AlB2-type B2Hf in P6/mmm, No. 191, +1% uniaxial strain along [0001] / TPSS / volume 10 Å³/atom [observed: unstrained B2Hf (P6/mmm): volume 9.90 Å³/atom (diffraction)]
AlBaGeH in P3m1, No. 156, +1.5% uniaxial strain along [0001] / PET-OMAD-S (machine-learned potential) / volume 21 Å³/atom [observed: unstrained AlBaGeH (P3m1): volume 21.32 Å³/atom (300 K, diffraction)]